Computed values

| compound | symmetry | system | observed | functional | remark | result |
|---|---|---|---|---|---|---|
| CdF2 | P42/mnm | - | CdF2 (Fm-3m): refractive index 1.562 (at 589 nm); CdF2 (fluorite, Fm-3m): electronic permittivity 2.4 (80 K) | AM05 | - | average ε_∞ 2.561; directionally averaged long-wavelength refractive index 1.600; birefringence (n_e − n_o) 0.042 |
| Na2PdC2 | P-3m1 | - | - | LDA | doubtful | average ε_∞ 8.167; directionally averaged long-wavelength refractive index 2.858 |
| rock-salt CaS | Fm-3m | - | - | LDA | - | average ε_∞ 5.281; directionally averaged long-wavelength refractive index 2.298; birefringence (n_e − n_o) 0.000 |
| SiO2 | Cc | - | SiO2 (amorphous): electronic permittivity 2.25 | PBE+D2 | - | average ε_∞ 2.190 |
| InAlN2 | P3m1 | (11-20) plane strained biaxially by -1% | - | PBEsol | doubtful | average ε_∞ 6.232 |
| NaCl-type CaSe | - | - | electronic permittivity 5.04 (rock-salt), refractive index 2.274 (B1, at 589 nm) | r2SCAN+D3(BJ)-ATM | - | average ε_∞ 5.114; directionally averaged long-wavelength refractive index 2.261; birefringence (n_e − n_o) 0.000 |
| InGaZnO4 | R3m | +2.4% (0001) biaxial strain, out-of-plane dimension fixed | unstrained InGaZnO4 (phase not stated): electronic permittivity 3.6 | PBEsol | doubtful | average ε_∞ 4.824; directionally averaged long-wavelength refractive index 2.196 |
| LiI | Fm-3m | - | electronic permittivity 3.8 (tabulated), refractive index 1.95 (activated scintillator) | LDA | - | average ε_∞ 4.491; directionally averaged long-wavelength refractive index 2.119; birefringence (n_e − n_o) 0.000 |
| Tl2ClBr | P4/mmm | - | - | PBE | - | average ε_∞ 5.402; directionally averaged long-wavelength refractive index 2.324 |
| BaCd2P2 | P-3m1 | (11-20) plane strained biaxially by -0.5% | - | PBE | doubtful | average ε_∞ 12.35; directionally averaged long-wavelength refractive index 3.514 |
| Tl3AsSe3 | R3m | - | refractive index 3.15 (single crystal, at 3390 nm, light polarisation listed as perpendicular, [100] acoustic wave) | r2SCAN | doubtful | average ε_∞ 9.582; directionally averaged long-wavelength refractive index 3.095 |
| K3Ta2NbO9 | P4/mmm | - | - | PBE | - | average ε_∞ 5.822; lowest ω_opt(Γ) (< 0 if imaginary) -204.4 cm^-1 |
| SnSiO4 | I4_1md | - | - | PBE | - | average ε_∞ 4.071; directionally averaged long-wavelength refractive index 2.018; birefringence (n_e − n_o) 0.083 |
| 2H-SiC | P6_3mc | - | electronic permittivity 6.51 (in the basal plane, long-wavelength limit of Cauchy fit to measured indices), refractive index 2.6686 (2H, at 500 nm); SiC (hexagonal (synthetic moissanite), P63mc): size of the birefringence 0.043 (single crystal, at 589 nm) | PBE+D3 | - | average ε_∞ 7.056; directionally averaged long-wavelength refractive index 2.656; birefringence (n_e − n_o) 0.069 |
| KNO3 | R3m | - | KNO3 (Pnma): refractive index 1.335 (at 589 nm, lower of two listed indices); KNO3 (niter, Pnma): size of the birefringence 0.172 (single crystal, at 589 nm) | PBE+D3(BJ) | - | average ε_∞ 2.133; directionally averaged long-wavelength refractive index 1.460; birefringence (n_e − n_o) -0.201 |
| TiO2 | P3221 | - | TiO2 (phase not stated): refractive index 2.9 (at 488 nm, 298 K); TiO2 (rutile, P42/mnm): electronic permittivity 7.37 (weighted mean over directions), size of the birefringence 0.285 | PBEsol | - | average ε_∞ 3.664; directionally averaged long-wavelength refractive index 1.914; birefringence (n_e − n_o) 0.036; lowest ω_opt(Γ) (< 0 if imaginary) 22.62 cm^-1 |
| K4HgP2 | R-3m | - | - | PBEsol | doubtful | average ε_∞ 4.972; directionally averaged long-wavelength refractive index 2.230 |
| YSc2InN4 | P2/m | under uniaxial strain of +0.5% in the [001] direction | - | PBE | doubtful | average ε_∞ 10.16; directionally averaged long-wavelength refractive index 3.187 |
| sulvanite Cu3NbS4 | - | - | - | r2SCAN | - | average ε_∞ 6.314; directionally averaged long-wavelength refractive index 2.513; birefringence (n_e − n_o) 0.000 |
| Hf2N2O | Cmc21 | - | - | PBE | - | average ε_∞ 4.229; directionally averaged long-wavelength refractive index 2.057 |
| zinc-blende BN | - | - | electronic permittivity 4.5 (zincblende), refractive index 2.1 (zincblende); BN (hexagonal layered (hBN), P63/mmc): size of the birefringence 0.9 (single crystal, at 250 nm, optically negative, imaging spectroscopic ellipsometry) | LDA | - | average ε_∞ 4.542; directionally averaged long-wavelength refractive index 2.131; birefringence (n_e − n_o) 0.000 |
| AgBr | F-43m | +1% biaxial strain in the (001) plane | unstrained AgBr (Fm-3m): electronic permittivity 4.68, refractive index 2.253 (at 589.3 nm) | PBE | doubtful | average ε_∞ 4.408; directionally averaged long-wavelength refractive index 2.099 |
| ZnTe | F-43m | - | electronic permittivity 7.28 (300 K), refractive index 2.91 (cubic (-43m), at 700 nm) | PBE | doubtful | average ε_∞ 9.102; directionally averaged long-wavelength refractive index 3.017 |
| rock-salt MgS | - | - | electronic permittivity 5.11 (rock-salt), refractive index 2.271 (at 589 nm, 298 K) | PBEsol+D3(BJ)-ATM | - | average ε_∞ 5.536; directionally averaged long-wavelength refractive index 2.353; birefringence (n_e − n_o) 0.000 |